Computed values

Na<sub>2</sub>ZnSiSe<sub>2</sub>S<sub>2</sub> (space group C2) by MACE-MPA-0 (machine-learned potential) (remark: without LO-TO splitting) -> highest optical phonon frequency at Γ 479 cm-1
B20 CoSi, -1.5% axial strain in the [111] direction by GFN1-xTB (tight binding) (remark: without LO-TO splitting) -> highest optical phonon frequency at Γ 423 cm-1; vs experiment: unstrained CoSi (B20 cubic, P213): highest zone-centre phonon = 423.4 cm⁻¹ (single crystal, 40 K, inelastic neutron scattering)
CaCdGe (space group P4/nmm), lattice fixed to that of CaMgGe by HSE06 hybrid DFT (remark: without LO-TO splitting) -> highest optical phonon frequency at Γ 190 cm-1
Ag<sub>2</sub>InGa (space group P4/mmm) by HSE06 hybrid DFT (remark: without LO-TO splitting) -> highest optical phonon frequency at Γ 135 cm-1
Cu<sub>2</sub>ZnI<sub>4</sub> (space group P-42m) by PET-OMat-S (machine-learned potential) (remark: without LO-TO splitting) -> highest optical phonon frequency at Γ 164 cm-1
AlZn<sub>3</sub> (space group R-3m), (0001) plane strained biaxially by +3%, remaining dimensions unchanged by GGA-PBEsol (remark: without LO-TO splitting) -> highest optical phonon frequency at Γ 246 cm-1
Au<sub>2</sub>SiS<sub>3</sub> (space group Cmc2<sub>1</sub>) by rVV10 (remark: without LO-TO splitting) -> highest optical phonon frequency at Γ 508 cm-1
Ni6TaSb (space group Cmmm), on the lattice of Ni6BiSb by r2SCAN meta-GGA (remark: without LO-TO splitting) -> highest optical phonon frequency at Γ 230 cm-1
Zr<sub>4</sub>WCr (space group P4/mmm) by HSE06 hybrid DFT (remark: without LO-TO splitting) -> highest optical phonon frequency at Γ 184 cm-1
Nb<sub>5</sub>TaC<sub>3</sub>N<sub>3</sub> (space group P3m1) by GGA-PBEsol (remark: without LO-TO splitting) -> highest optical phonon frequency at Γ 733 cm-1
Al<sub>4</sub>As<sub>3</sub>Sb (space group Pmm2), 4.5 GPa by r2SCAN meta-GGA (remark: without LO-TO splitting) -> highest optical phonon frequency at Γ 401 cm-1
H<sub>4</sub>SnNI<sub>3</sub> (space group R3) by MACE-MPA-0 (machine-learned potential) (remark: without LO-TO splitting) -> highest optical phonon frequency at Γ 3193 cm-1
ZrAuCl<sub>6</sub> (space group P-1) by r²SCAN+D3(BJ) (remark: without LO-TO splitting) -> highest optical phonon frequency at Γ 344 cm-1
Al<sub>2</sub>Ga<sub>2</sub>P<sub>2</sub>NSb (space group Pmm2) by HSE06 hybrid DFT (remark: without LO-TO splitting) -> highest optical phonon frequency at Γ 544 cm-1
ScRhNiZn (space group F-43m) by HSEsol (remark: without LO-TO splitting) -> highest optical phonon frequency at Γ 263 cm-1
LaYO<sub>3</sub> (space group P-3m1), 2.5 GPa by GGA-PBEsol (remark: without LO-TO splitting) -> highest optical phonon frequency at Γ 552 cm-1
Zr<sub>4</sub>GeC<sub>2</sub>S (space group P-6m2) by PET-OMat-S (machine-learned potential) (remark: without LO-TO splitting) -> highest optical phonon frequency at Γ 553 cm-1
Al<sub>3</sub>GaS<sub>4</sub>Se<sub>2</sub> (space group Cm) by GGA-PBEsol (remark: without LO-TO splitting) -> highest optical phonon frequency at Γ 485 cm-1
Pd<sub>2</sub>PtSn (space group P4/mmm), (001) plane strained biaxially by -1.5% by r2SCAN meta-GGA (remark: without LO-TO splitting) -> highest optical phonon frequency at Γ 206 cm-1
Mg2Ga2S2Se3 (space group P-3m1) by PET-OMat-S+D3(BJ) (machine-learned potential) (remark: without LO-TO splitting) -> highest optical phonon frequency at Γ 446 cm-1
InCuOS (space group R-3m) by MACE-MPA-0 (machine-learned potential) (remark: without LO-TO splitting) -> highest optical phonon frequency at Γ 424 cm-1
CdIr<sub>2</sub>Sn<sub>2</sub> (space group P-3m1), (0001) plane strained biaxially by +3% by CHGNet 0.3.0 (machine-learned potential) (remark: without LO-TO splitting) -> highest optical phonon frequency at Γ 136 cm-1
L12 Au3Ni (space group Pm-3m) by MACE-MPA-0 (machine-learned potential) (remark: without LO-TO splitting) -> highest optical phonon frequency at Γ 151 cm-1
Tl2Au2Se3S (space group Amm2), +2.4% uniaxial strain along [010] by r2SCAN meta-GGA (remark: without LO-TO splitting) -> highest optical phonon frequency at Γ 307 cm-1
Ga3AlPSb3 (space group Pmm2) by HSE06 hybrid DFT (remark: without LO-TO splitting) -> highest optical phonon frequency at Γ 376 cm-1
Sc<sub>2</sub>FeRuIn<sub>2</sub> (space group Amm2), +1.2% axial strain in the [100] direction by HSE06 hybrid DFT (remark: without LO-TO splitting) -> highest optical phonon frequency at Γ 292 cm-1
Sr<sub>2</sub>CaPbS<sub>4</sub> (space group P2/m) by r2SCAN meta-GGA (remark: without LO-TO splitting) -> highest optical phonon frequency at Γ 258 cm-1
Ti<sub>2</sub>PdN (space group R3m) by GGA-PBEsol (remark: without LO-TO splitting) -> highest optical phonon frequency at Γ 617 cm-1
NaCaLuH<sub>6</sub> (space group P-6), 10 GPa by HSE06 hybrid DFT (remark: without LO-TO splitting) -> highest optical phonon frequency at Γ 1402 cm-1
PbCl<sub>4</sub> (space group I-42m), 6 GPa by sX-LDA (remark: without LO-TO splitting) -> highest optical phonon frequency at Γ 380 cm-1
SrCo2Al9 (space group P6/mmm) by GGA-PBEsol (remark: without LO-TO splitting) -> highest optical phonon frequency at Γ 472 cm-1
Zn4Si (space group Im-3m) by GGA-PBEsol (remark: without LO-TO splitting) -> highest optical phonon frequency at Γ 378 cm-1